Ca6O5F(010) surface [C2/m, No. 12], 15.2 Å film by HSE06 => computed band gap 0.00 eV
SrBiSe2F [P4/nmm], sheet, 2 layers by HISS => computed band gap 0.88 eV
Ca4Ga2Al [R-3m, No. 166] by TM => computed band gap 0.00 eV
ordered Mg0.25Zn0.75O(010) surface [Cmcm, No. 63], 7.8 Å film by vdW-DF2 => computed band gap 0.45 eV; vs experimental value: Mg0.25Zn0.75O (alloy, wurtzite, P63mc): band gap 3.8 eV (film, 300 K, optical absorption)
MnRhNiAl(110) surface [F-43m, No. 216], 6.2 Å film by TM => computed band gap 0.00 eV
MnCo3(0001) surface [R-3m, No. 166], 9.9 Å film by PBEsol => computed band gap 0.00 eV
TiPtPdAu(100) surface [I-4m2, No. 119], 3.9 Å film by mBEEF => computed band gap 0.00 eV
MoRuAl(110) surface [I4mm, No. 107], 4.2 Å film by HSE06 => computed band gap 0.00 eV
Sr2ZnGa2 [C2/m, No. 12] by HSE12 => computed band gap 0.00 eV
CsAgTeCl6 [P312], (11-20) surface, 6.9 Å film by r2SCAN => computed band gap 2.37 eV
Pt4Ag(100) surface [I4/m, No. 87], 9.4 Å film by HISS+SOC => computed band gap 0.00 eV
Ta2NbAg6 [R-3m, No. 166] by vdW-DF-C09 => computed band gap 0.00 eV
TaRhAl2(110) surface [P4/mmm, No. 123], 16.5 Å film by HSEsol => computed band gap 0.00 eV
SrLa5In6(100) surface [Immm, No. 71], 8.3 Å film by HSE06 => computed band gap 0.00 eV
SrAu2Sn2 [P2_1/m, No. 11] by HSE06 => computed band gap 0.00 eV
Co3Pd(100) surface [I4/mmm, No. 139], 5.4 Å film by HISS => computed band gap 0.00 eV